DFT results

* NbSn2S6 (C2/m): r2SCAN+D3(BJ) average volume per atom 22.3 Å3/atom
* NiAs-type IrSn: DFT-LDA average volume per atom 18.8 Å3/atom; vs expt.: volume = 19.05 Å³/atom (diffraction)
* ordered Zr<sub>0.25</sub>Ti<sub>0.75</sub>Se<sub>3</sub> (Cm, no. 8): r2SCAN+D3(BJ) average volume per atom 22.2 Å3/atom
* Ba<sub>2</sub>PdNiSb<sub>2</sub> (P-6m2, no. 187), +2.4% biaxial strain in the (0001) plane: MACE-MPA-0 (machine-learned potential) average volume per atom 30.1 Å3/atom
* Ca<sub>2</sub>CrO<sub>3</sub>Br (P4/nmm, no. 129): PET-OMat-S+D3(BJ) (machine-learned potential) (remark: not the ground state) average volume per atom 15.3 Å3/atom
* LiCoCl<sub>3</sub> (Cmc2<sub>1</sub>, no. 36), spins ferromagnetic: r2SCAN+D3(BJ) average volume per atom 21.0 Å3/atom
* HfCoGe (Pnma, no. 62), +1.5% uniaxial strain along [010]: r2SCAN meta-GGA average volume per atom 15.0 Å3/atom
* Ca<sub>2</sub>Zn<sub>6</sub>SiGe (Amm2, no. 38): DFT-LDA average volume per atom 17.0 Å3/atom
* C8H12P4 (P-1), at 3 GPa: PET-OMAD-S+D3(BJ) (machine-learned potential) average volume per atom 9.2 Å3/atom
* Y4Hf3 (I4/mmm), +1% biaxial strain in the (001) plane: DFT (PBEsol) average volume per atom 26.4 Å3/atom
* Rb<sub>2</sub>Li<sub>4</sub>Ac<sub>2</sub>BiSb<sub>3</sub> (Cm, no. 8): SOGGA average volume per atom 31.1 Å3/atom
* IrRu<sub>4</sub>Ni<sub>3</sub> (P2/m, no. 10): HSE06 hybrid DFT average volume per atom 12.5 Å3/atom
* Nb6C5S (P-31m): DFT (PBEsol) average volume per atom 11.7 Å3/atom
* WCrNi6 (Pmm2): SevenNet-0 (machine-learned potential) average volume per atom 11.5 Å3/atom
* 4H-Ge: DFT-LDA average volume per atom 22.6 Å3/atom; vs expt.: Ge (Fd-3m): volume = 22.64 Å³/atom (298 K, diffraction)
* Ni<sub>5</sub>Mn<sub>2</sub>Sb (I4/mmm, no. 139): DFT (PBEsol) average volume per atom 11.8 Å3/atom
* C<sub>26</sub>H<sub>12</sub>Br<sub>4</sub>GaS<sub>14</sub> (P2<sub>1</sub>/m, no. 11), -0.8% biaxial strain in the (001) plane: rVV10 average volume per atom 15.6 Å3/atom; vs expt.: unstrained C26H12Br4GaS14 (P21/m): volume = 16.26 Å³/atom (298 K, diffraction)
* Sc3FeGa3Ge2 (P-62m), -2% biaxial strain in the (10-10) plane: r2SCAN meta-GGA average volume per atom 16.4 Å3/atom
* In<sub>2</sub>AlGaSe<sub>6</sub> (P1, no. 1), +0.75% uniaxial strain along [001]: r2SCAN meta-GGA average volume per atom 27.6 Å3/atom
* Rb<sub>2</sub>SrCdSb<sub>2</sub> (P-4m2, no. 115): DFT (PBEsol) average volume per atom 37.7 Å3/atom
* ilmenite CdTiO<sub>3</sub> (R-3, no. 148), at 6 GPa: PET-OMAD-S (machine-learned potential) average volume per atom 11.3 Å3/atom; vs expt.: CdTiO3 (R-3) at ambient pressure: volume = 11.85 Å³/atom (diffraction)
* MgTe (F-43m): HSE06 hybrid DFT average volume per atom 33.7 Å3/atom; vs expt.: MgTe (P63mc): volume = 32.42 Å³/atom (diffraction)
* Cd<sub>3</sub>SeTe<sub>2</sub> (I-4m2, no. 119): PET-MAD-S 1.6 (machine-learned potential) average volume per atom 33.0 Å3/atom
* Pb7S3SeTe3 (R3m): r2SCAN meta-GGA average volume per atom 30.4 Å3/atom
* RbAlSe<sub>2</sub>O<sub>8</sub> (P-3m1, no. 164), at 16 GPa: r2SCAN meta-GGA average volume per atom 12.3 Å3/atom
* CrB-type VB, -2.25% uniaxial strain along [100]: SevenNet-0 (machine-learned potential) average volume per atom 9.0 Å3/atom; vs expt.: unstrained VB (Cmcm): volume = 9.16 Å³/atom (295 K, diffraction)
* CaLa<sub>2</sub>O<sub>4</sub> (Fd-3m, no. 227): r2SCAN meta-GGA average volume per atom 18.6 Å3/atom
* BaAgBr6 (C2/m): OFR2 average volume per atom 30.1 Å3/atom
* SrMnP (P4/nmm): MACE-MPA-0 (machine-learned potential) average volume per atom 22.3 Å3/atom
* BaSnS3 (Pm-3m), at 12 GPa: DFT (PBEsol) average volume per atom 22.0 Å3/atom
* CrRu<sub>2</sub>Rh<sub>6</sub> (C2/m, no. 12): DFT (PBEsol) average volume per atom 13.2 Å3/atom
* Pb2Ge4SeTe5 (C2/m): SevenNet-0 (machine-learned potential) average volume per atom 29.4 Å3/atom